DFT results

Formula  Symmetry  Case  Functional  Remark  Result  observed
LuAlO3  Imma, no. 74  shear strain of +4.5% between the [100] and [010] directions  PET-OMat-S (machine-learned potential)  -  total energy per atom referenced to zero strain 6.569 meV/atom; shearing stress (τ) 4.618 GPa  -
Ta2ZnSn  Pmmm, no. 47  under biaxial strain of -0.8% in the (001) plane  PET-OMAD-S (machine-learned potential)  without LO-TO splitting  highest Γ-point phonon frequency 211 cm^-1  -
InVO4  I41/a, no. 88  uniaxially strained by -0.75% along [110]  DFT-PBEsol  -  total energy per atom referenced to zero strain 0.199 meV/atom; stress along the uniaxial loading direction (positive for tension) -0.734 GPa  -
Li4AgInSn2  R-3m  -  DFT (LDA)  -  electronic density of states near the Fermi level (within about 0.2 eV) 0.329 states/eV per atom  -
BaSb2  P21/m  +3% biaxial strain in the (001) plane  SCAN  -  computed bandgap 0.00 eV  -
BaPbZrSnO6  P4mm, no. 99  -  SevenNet-0 (machine-learned potential)  -  min. optical phonon freq. at Γ (imag. as negative) -63.84 cm^-1  -
rutile NiF2  P42/mnm  -  DFT-PBE  -  maximum spin magnetic moment on a single atom 1.677 μ_B  ordered moment 1.99 μB (rutile, powder, for Ni, neutron diffraction)
FeGa3  P42/mnm  -  DFT-PBE  -  hole effective mass (harmonic mean over directions) 1.597 m_e  -
Au3AsSe4  I-42m, no. 121  -  DFT-PBE  -  calculated density 7.697 g cm⁻³; mean nearest-neighbor separation 2.559 Å; a 5.973 Å; cell parameter along the c axis 11.87 Å; avg. NN distance at the Au site (4 neighbors) 2.596 Å  -
TiMoS4  P2/m  -  PBE+D3(BJ)  -  computed bandgap 0.00 eV  -
8H-SiC  -  P63mc configuration 1 prior to optimization  DFT-PBEsol  -  enthalpy of formation -0.27 eV per atom  SiC (phase not stated): formation enthalpy -15 kcal/mol (298 K)
ordered Mo0.5W0.5S2  -  freestanding sheet, uniaxial strain of +3% in the sheet plane, transverse to the shortest primitive vector  LAK  -  electron band mass 0.38 m_e  -
ErMn8Si3  C2/c  -  DFT-PBE  -  a 6.327 Å; cell length b 13.87 Å; cell parameter along the c axis 7.504 Å; ∠(a, c) of the conventional cell 112.8 deg  -
PtPd2Ni3Si3  Pm, no. 6  under biaxial strain of +1% in the (001) plane  DFT-PBE  -  electronic density of states near the Fermi level (within about 0.2 eV) 0.248 states/eV per atom; total energy per atom referenced to zero strain 1.260 meV/atom; half-trace of the in-plane stress tensor (compression negative) 1.634 GPa  -
SiO2  P6222, no. 180  uniaxially strained by +0.75% along [1-100]  DFT (r2SCAN)  doubtful  hole effective mass (harmonic mean over directions) 2.432 m_e  -
Mg3Hg3As2P  P-6, no. 174  -  PET-OMat-S (machine-learned potential)  -  min. optical phonon freq. at Γ (imag. as negative) 31.77 cm^-1  -
hcp V  P63/mmc, no. 194  -  PBEsol+SOC  -  electronic density of states near the Fermi level (within about 0.2 eV) 1.682 states/eV per atom  -
Li6CoBi2  P-62m, no. 189  -  PET-OMat-S (machine-learned potential)  -  polycrystalline shear modulus in the Voigt-Reuss-Hill approximation 13.96 GPa; E_VRH 35.25 GPa; C11 53.09 GPa; C12 23.07 GPa; C13 -0.57 GPa; C33 72.60 GPa  -
Ca2Fe2OS2F2  I4/mmm, no. 139  -  PET-OMat-S (machine-learned potential)  -  polycrystalline shear modulus in the Voigt-Reuss-Hill approximation 34.89 GPa; E_VRH 90.15 GPa; C11 161.7 GPa; C12 66.11 GPa; C13 38.04 GPa; C33 85.68 GPa  -
rock-salt PbTe  -  -  DFT (LDA)  -  polycrystalline shear modulus in the Voigt-Reuss-Hill approximation 29.81 GPa; E_VRH 74.36 GPa; C11 138.5 GPa; C12 4.22 GPa; C44 16.08 GPa; polycrystalline longitudinal sound velocity 3.209 km s⁻¹  shear modulus 22 GPa (cubic, 293 K, polycrystal average from single-crystal data), Young's modulus 58 GPa, C11 107.95 GPa (single crystal, 303.2 K), C12 7.7 GPa (300 K), C44 13.2 GPa (single crystal), longitudinal speed of sound 2910 m/s, or 2.91 km/s (300 K, ultrasonic pulse-echo)
CaIrO3  Cmcm, no. 63  under biaxial strain of +0.5% in the (001) plane  DFT-PBE  -  electronic density of states near the Fermi level (within about 0.2 eV) 0.497 states/eV per atom; spin polarization P close to the Fermi level -23.91 %; maximum spin magnetic moment on a single atom 0.343 μ_B; total energy per atom referenced to zero strain 0.519 meV/atom; half-trace of the in-plane stress tensor (compression negative) 1.628 GPa  -
ordered Sc0.6In0.4N  Immm, no. 71  -  DFT (LDA)  -  computed smallest direct gap 0.981 eV  -
Hf5Nb2N7  C2/m, no. 12  -  DFT-PBE  -  avg. NN distance at the Hf site (6 neighbors) 2.253 Å  -
ordered Ga0.5Al0.5As  P-4m2, no. 115  -  AM05  -  bulk modulus K 70 GPa  -